w-AlN, neutral Al interstitial (Al_i), under +1% of biaxial strain in the (0001) plane, 36-atom cell | r2SCAN+D3(BJ) | largest single-site spin moment (m_max): 0.044 Bohr magnetons
cubic CrReO4 [P-43m] | DFT (r2SCAN) (remark: doubtful: differences from other cells or methods may come from unequal k-meshes, smearings or other settings) | largest single-site spin moment (m_max): 3.236 Bohr magnetons; vs measured: CrReO4 (C2/m): ordered moment = 1.91 μB (for Cr, 2 K, neutron powder diffraction)
monoclinic NiPO3 [C2/m] | DFT-LDA (remark: not the ground state) | largest single-site spin moment (m_max): 1.506 Bohr magnetons
monoclinic SrZrNb2O8 [C2], neutral Zr interstitial (Zr_i), 24-atom cell | DFT (PBE) (remark: doubtful) | largest single-site spin moment (m_max): 0.459 Bohr magnetons
(11-20)-oriented hexagonal Cr2SbTe surface [P-6m2], 4.0 Å film | hybrid DFT (HSE06) | largest single-site spin moment (m_max): 3.825 Bohr magnetons
hexagonal YN [P6_3/mmc], neutral Y monovacancy (V_Y), 48-atom cell | hybrid DFT (HSE06) | largest single-site spin moment (m_max): 0.153 Bohr magnetons
(11-20)-oriented rhombohedral Mn2NiAuSb2 surface [R3m], 4.3 Å film | DFT (PBE) | largest single-site spin moment (m_max): 4.363 Bohr magnetons
HfS2, neutral Hf monovacancy (V_Hf) in a sheet, 36-atom cell | hybrid DFT (HSE06) | largest single-site spin moment (m_max): 0.361 Bohr magnetons
rhombohedral NiIBr [R3m] | rev-vdW-DF2 | largest single-site spin moment (m_max): 1.268 Bohr magnetons
monoclinic InGa3Al2N6 [Pm], neutral Ga monovacancy (V_Ga) (site 1 of 3), 24-atom cell | DFT (PBEsol) | largest single-site spin moment (m_max): 0.471 Bohr magnetons
rhombohedral LiF2H [R-3m], neutral F monovacancy (V_F), under -2% of biaxial strain in the (0001) plane (on the ordered crystal's own axes), 32-atom cell | DFT (PBE) (remark: doubtful) | largest single-site spin moment (m_max): 0.314 Bohr magnetons
monoclinic Y6Sc6In3SiN14 [Cm] | DFT-LDA (remark: doubtful) | largest single-site spin moment (m_max): 0.000 Bohr magnetons